MgHg2S3 [Imm2] by r²SCAN+rVV10 → bulk modulus 61 GPa
CrAsS3 [P-1] by Boltzmann equation in r²SCAN+rVV10 → share of the lattice thermal conductivity that is tunnelling between modes at 300 K by the Boltzmann equation in r2SCAN 4.06 %, mean width of the phonons, as a share of their frequency, in r2SCAN with dispersion forces at 300 K 1.0 %
La2MgNi9 [R3m] by r2SCAN → density 8.04 g/cm³, energy above competing phases 4 meV/atom, cohesive energy 4.52 eV/atom, states at Fermi level 0.72 per eV per atom
GaNb3N4 [Pm-3m] by PBEsol → formation energy -0.77 eV per atom
MgTe [F-43m] by a photodiode's simulation (drift-diffusion, with HSE06's gap and AMSET on r²SCAN's bands) → quantum efficiency at 355 nm 100 %
As [P63/mmc] by r²SCAN+D4 → density 4.15 g/cm³, energy above competing phases 40 meV/atom [measured: As (phase not stated): density 5.72 g/cm³ (293 K, one allotrope, not named)]
Ga2TeSe2 [I4_1md] by r²SCAN+rVV10 → volume 28.3 Å³ per atom [measured: volume 28.26 Å³/atom (diffraction)]
MgHgTe2 [R3m] by AMSET without the carriers' screening of phonons (r²SCAN's bands fitted to HSE06's, with spin-orbit coupling) → mobility of electrons at 600 K by AMSET 250 cm²/(V s), peak power factor with electrons at 600 K by AMSET 3.6 μW/(cm K²), Seebeck coefficient with 10¹⁹ electrons per cm³ at 600 K by AMSET -112 μV/K, peak figure of merit with electrons at 600 K for an assumed lattice 0.19, mobility of electrons at 600 K by AMSET along the second-best axis 297 cm²/(V s), rate at which polar phonons scatter electrons in the pure crystal at 600 K 70.3 per ps